Computed values

Compound, Symmetry, Theory, Volume [Å^3/atom], measured
orthorhombic Sb2Te3, "Immm, no. 71", MACE-MPA-0 (machine-learned potential), 32.3, Sb2Te3 (R-3m): volume = 31.24 Å³/atom (diffraction)